First-principles data

NiCoPdV (Pmmm) by DFT-LDA -> polycrystalline transverse sound velocity 3.614 km s⁻¹, Debye temperature derived from elastic moduli 532.4 K
hexagonal iron monogermanide (P6/mmm) by GGA-PBEsol -> polycrystalline transverse sound velocity 3.252 km s⁻¹, Debye temperature derived from elastic moduli 450.7 K; vs experiment: FeGe (cubic B20, P213): Debye temperature 390 K (single crystal, calorimetric, low-temperature specific heat)